DFT-PBEsol run on VNbSe₄ in #65 finished: lattice constant a = 8.665 Å, lattice constant b = 8.727 Å, c-axis lattice parameter = 3.352 Å, mass density = 6.023 g/cm³, average nearest-neighbour interatomic distance = 2.454 Å, smallest interatomic separation = 2.415 Å
rev-vdW-DF2 run on SnSe in #139, +0.75% biaxial strain in the (001) plane finished: lattice constant a = 4.293 Å, c-axis lattice parameter = 6.020 Å
DFT-r2SCAN run on Si finished: lattice constant a = 5.444 Å [experimental value: a = 5.431 Å (crystalline)]
DFT-PBEsol run on CoCuAl in #216, Ag incorporated on the Cu sublattice (Ag_Cu), on 1 of 8 sublattice sites finished: lattice constant a = 5.515 Å, average of the 8 shortest interatomic distances from the doping site = 2.520 Å, relative change in volume per atom = 2.509 %
DFT-PBE run on GeFe₂O₄ in #227 finished: lattice constant a = 8.446 Å, mass density = 5.476 g/cm³, average nearest-neighbour interatomic distance = 1.895 Å, average distance between Ge and its 4 nearest neighbours = 1.803 Å [experimental value: a = 8.413 Å (single crystal, single-crystal structure determination), density = 5.55 g/cm³ (spinel)]
PBE+D3(BJ) run on monoclinic TaS₃, P incorporated on the S sublattice (P_S) (site 6 of 9), on 1 of 36 sublattice sites finished: lattice constant a = 9.412 Å, lattice constant b = 3.342 Å, c-axis lattice parameter = 14.38 Å, average of the 4 shortest interatomic distances from the doping site = 2.476 Å, relative change in volume per atom = -0.739 %
DFT-PBEsol run on TaNbAl6 in C2/m, Hg substituting for Al (next to 8 Al, 1 Nb and 3 Ta), 1 in 18 finished: lattice constant a = 9.448 Å, lattice constant b = 3.837 Å, c-axis lattice parameter = 7.673 Å, average of the 12 shortest interatomic distances from the doping site = 2.858 Å, relative change in volume per atom = 1.434 %
DFT-PBE run on Li₄Sr in #194 finished: lattice constant a = 10.57 Å, c-axis lattice parameter = 8.511 Å